Calculated properties

Task: estimate the evGW@r2SCAN result for CdMn2TiO6 (R3).
Answer: theoretical Eg 3.10 eV

Q: What does hybrid DFT (HSE06) give for Sc₃S₄ (I4/mmm, no. 139) (+1.6% biaxial strain in the (100) plane)?
A: The theoretical Eg is 0.00 eV.

Q: What does M06-SX give for GaBP₂ (P3m1, no. 156) (-1% uniaxial strain along [1-100])?
A: The theoretical Eg is 0.90 eV.

In experiments on CaMg2N2 (P-3m1), the band gap is 3.25 eV (powder, optical reflectance).
Task: estimate the BLYP result for CaMg₂N₂ (P3̄m1, no. 164).
Answer: theoretical Eg 2.18 eV

Task: estimate the mBEEF result for Ag₂Cd₂In₂TeSe₅ (P1, no. 1) (on the lattice of Ag2Zn2In2TeSe5) (remark: doubtful: the cells may differ in a second way, such as a distortion that only some of them made, so their differences needn't come from the stated change).
Answer: theoretical Eg 0.50 eV

Task: estimate the MN15-L result for CdMg₂OTe₂ (C222, no. 21).
Answer: theoretical Eg 0.00 eV

Task: estimate the HISS+SOC result for NaLi₂AcP₂ (P3̄m1, no. 164).
Answer: theoretical Eg 1.67 eV

Task: estimate the revPBE0 result for MgZnS₂ (Pna2₁, no. 33).
Answer: theoretical Eg 4.70 eV